Calculations on NbW3Si8 (space group Immm) with r2SCAN yield a volume of 13.7 Å³ per atom.
With EAM (force field), we obtain for Ta2Ag (space group P-3m1) (remark: doubtful: it relaxed to a cell whose proportions differ from the given one's by over 8%) a lowest optical phonon at the zone centre (negative if imaginary) of 78.51 cm⁻¹.
Calculations on Al5P4Bi (space group I-4) with revPBE+D3 yield a lowest optical phonon at the zone centre (negative if imaginary) of 99.91 cm⁻¹.
With r2SCAN, we obtain for In (space group Im-3m) a density of states within about 0.2 eV of the Fermi level of 0.441 states/eV per atom, a mean Fermi velocity of 15.83 10⁵ m/s, an elastic constant C11 of 37.35 GPa, an elastic constant C12 of 42.26 GPa and an elastic constant C44 of 6.53 GPa.
Calculations on Mg4CdZnO6 (space group P2/m) with PBEsol yield a mean electron mass of 0.29 electron masses.
With BLYP+D3(BJ), we obtain for Ga4Se3S (space group R3m) a mean electron mass of 0.10 electron masses.
Calculations on Mn2Ni3Au3 (space group P-4m2) with MACE-MPA-0 (machine-learned potential) yield an energy of formation of -0.03 eV per atom.
With PET-OMat-S (machine-learned potential), we obtain for L12 FeNi3 a volume of 11.0 Å³ per atom. When it is measured, the volume is 11.14 Å³/atom (diffraction).
With PBEsol, we obtain for α-quartz SiO2 (space group P3221) (+3% uniaxial strain along [1-100]) an energy relative to the unstrained cell of 1.917 meV/atom and a uniaxial stress, positive in tension of 1.911 GPa.
Calculations on CrAlB3 (space group Cm) (-2% equibiaxial strain in (001)) with PBE yield a volume of 8.9 Å³ per atom.
With PBE, we obtain for SrAl6HfO12 (space group C2) (-0.75% equibiaxial strain in (001)) a lattice constant a of 10.29 Å, a lattice constant b of 9.064 Å, a lattice constant c of 5.908 Å, a density of 4.100 g/cm³, a mean distance to the nearest neighbour of 1.810 Å and a shortest distance from O to its first shell of neighbours of 1.703 Å.
With AM05, we obtain for YInAlN3 (space group P3m1) a hole mass (harmonic mean over directions) of 0.681 m_e.